First-principles data

| Compound | Space group | Case | Functional | Remark | Atomic volume [Å³/atom] | experimental value |
|---|---|---|---|---|---|---|
| ordered Al₂Ge₀.₅Si₀.₅S₅ | Pmn2₁ | +0.8% biaxial strain in the (001) plane | PET-OMat-S (machine-learned potential) | - | 22.1 | - |
| GaAl3P2As2 | Pm | - | DFT (PBE) | - | 22.2 | - |
| Cd2 Se3 Sn1 | P3̄m1 | - | DFT (PBE) | - | 24.9 | - |
| Ga2 Pt3 Zn3 | Pm | - | DFT (PBE) | - | 15.2 | - |
| Ag3In4 | I4/mmm | - | MACE-MPA-0 (machine-learned potential) | - | 22.8 | - |
| Cu6 Ga2 Gd3 | Im3̄m | - | PBE+U | - | 17.8 | - |
| ordered Mg₀.₇₅Zn₀.₂₅O | P4/mmm | at 2.5 GPa | PBE+D3 | - | 9.4 | - |
| ordered Ba₀.₅Sr₀.₅TiO₃ | R3m | +0.75% biaxial strain in the (0001) plane | DFT (PBEsol) | - | 12.5 | - |
| HfP (hafnium phosphide) | Fm3̄m | - | DFT (r2SCAN) | - | 17.7 | - |
| Ge2 Na1 | P3̄m1 | - | WC | - | 23.8 | - |
| Cr3 Si4 V1 | R3 | +2.4% biaxial strain in the (0001) plane | PET-OMat-S (machine-learned potential) | - | 12.8 | - |
| Hg1 Sb1 | Pbca | - | PET-OMat-S (machine-learned potential) | - | 31.9 | - |
| La1 O6 Sc2 Y1 | Pm | at 1.5 GPa | DFT (PBE) | - | 13.7 | - |
| O6 Pb1 Sn2 Sr1 | I4̄2m | +2% uniaxial strain along [001] | MACE-MPA-0 (machine-learned potential) | - | 13.9 | - |
| ordered In₀.₈₇₅Ga₀.₁₂₅Te₀.₅Se₀.₅ | Pm | +1% uniaxial strain along [100] | rev-vdW-DF2 | - | 32.5 | - |
| ordered Sn₀.₅Ge₀.₅HfO₄ | Cmm2 | at 4 GPa | DFT (PBE) | - | 11.8 | - |
| ordered Ge₀.₅Sn₀.₅C | P6̄m2 | - | r2SCAN+rVV10 | - | 17.1 | - |
| Al1 Ga1 O3 | R3̄ | -1.5% biaxial strain in the (0001) plane | MACE-MPA-0 (machine-learned potential) | - | 9.2 | - |
| C3 Hf8 N3 | C2/m | +2% biaxial strain in the (001) plane | DFT (r2SCAN) | - | 14.0 | - |
| MgTe₂ (magnesium ditelluride) | R3̄m | - | DFT (PBEsol) | - | 32.3 | MgTe2 (Pa-3): volume 28.89 Å³/atom (diffraction) |
| Mg4Co6O13 | Fmm2 | - | PBE+U | - | 13.5 | - |
| ordered ZrS₀.₂₅Se₁.₅Te₀.₂₅ | P3m1 | -1% biaxial strain in the (0001) plane | GFN1-xTB (tight binding) | doubtful: it relaxed to a cell whose proportions differ from the given one's by over 8% | 24.1 | - |
| ScGaN2 | C2/m | - | DFT (PBEsol) | - | 10.3 | - |
| Nb1 O8 Ti1 W2 | Pmmm | +1% uniaxial strain along [010] | MACE-MPA-0 (machine-learned potential) | doubtful: it relaxed to a cell whose proportions differ from the given one's by over 8% | 12.2 | - |